ordered YP$_{0.25}$Sb$_{0.75}$ (Cmmm) / LDA / DOS near E$_{F}$ (about ±0.2 eV): 0.146 states/eV per atom
Mo3IrRhAl3 (P3m1) / BLYP (remark: doubtful: the average over energy may be far from the value at the Fermi level itself, and can even change the other way) / DOS near E$_{F}$ (about ±0.2 eV): 0.562 states/eV per atom
Ta5Pt (Cmmm) / r²SCAN / DOS near E$_{F}$ (about ±0.2 eV): 0.644 states/eV per atom
MoPt$_{2}$ intermetallic (Immm), -1.5% uniaxial strain along [100] / r2SCAN+rVV10 / DOS near E$_{F}$ (about ±0.2 eV): 0.592 states/eV per atom / mean carrier speed at the Fermi energy: 5.464 10⁵ m/s
manganese silver gold sulfide MnAg$_{2}$AuS$_{4}$ (I$\bar{4}$2m), -0.5% biaxial strain in the (001) plane / LDA / DOS near E$_{F}$ (about ±0.2 eV): 0.479 states/eV per atom / spin polarization near the Fermi level: 63.54 % / largest atomic spin magnetic moment: 2.241 μ_B
Sc2TeS (P63/mmc) / LDA / DOS near E$_{F}$ (about ±0.2 eV): 0.303 states/eV per atom
Zr$_{3}$Ir$_{2}$AgAl$_{3}$ intermetallic (P$\bar{6}$2m) / MS2 / DOS near E$_{F}$ (about ±0.2 eV): 0.279 states/eV per atom
TiAl3-type Pd3In (I4/mmm), +2.25% uniaxial strain along [110] / HSE / DOS near E$_{F}$ (about ±0.2 eV): 0.263 states/eV per atom / mean carrier speed at the Fermi energy: 9.537 10⁵ m/s / strain energy E$_{s}$: 2.173 meV/atom / uniaxial tensile stress (negative in compression): 1.788 GPa
Ca2RhLiN (P4/mmm) / r²SCAN / DOS near E$_{F}$ (about ±0.2 eV): 0.487 states/eV per atom / directionally averaged bare plasma frequency: 4.057 eV / Drude plasma frequency for light polarized in the basal plane: 2.519 eV / intraband plasma energy for polarisation parallel to the c axis: 6.058 eV / ρ$_{0λ}$ averaged over transport directions: 15.38 10⁻¹⁶ Ω m² / product of resistivity and electron mean free path in the ab plane: 35.76 10⁻¹⁶ Ω m²
Heusler-type Mn$_{3}$Si, -3.6% uniaxial strain along [001] / AM05+SOC / DOS near E$_{F}$ (about ±0.2 eV): 1.105 states/eV per atom / largest atomic spin magnetic moment: 2.100 μ_B / largest single-atom μ$_{orb}$ (magnitude): 0.012 μ_B [expt.: unstrained Mn3Si (Fm-3m): ordered moment = 1.72 μB (single crystal, for Mn, single-crystal neutron diffraction)]
strontium cadmium oxide SrCd$_{3}$O$_{4}$ (Pm$\bar{3}$m) / WC / DOS near E$_{F}$ (about ±0.2 eV): 0.149 states/eV per atom
platinum palladium germanide PtPdGe$_{4}$ (P4/mmm) / r²SCAN / DOS near E$_{F}$ (about ±0.2 eV): 0.356 states/eV per atom
Hf2GaC (R-3m), +1.5% uniaxial strain along [11-20], other dimensions held / r2SCAN+SOC / DOS near E$_{F}$ (about ±0.2 eV): 0.266 states/eV per atom / mean carrier speed at the Fermi energy: 6.637 10⁵ m/s
tin iron germanide SnFe$_{3}$Ge$_{2}$ (P6/mmm), -1.5% uniaxial strain along [11-20] / rev-vdW-DF2 / DOS near E$_{F}$ (about ±0.2 eV): 1.086 states/eV per atom / spin polarization near the Fermi level: -46.58 % / largest atomic spin magnetic moment: 1.435 μ_B
NiCu2Sn (Amm2), on the lattice of AgCu2Sn / SOGGA / DOS near E$_{F}$ (about ±0.2 eV): 0.535 states/eV per atom
CaCo2O6 (P-31m) / r2SCAN+rVV10 / DOS near E$_{F}$ (about ±0.2 eV): 0.547 states/eV per atom / spin polarization near the Fermi level: -100 % / largest atomic spin magnetic moment: 1.086 μ_B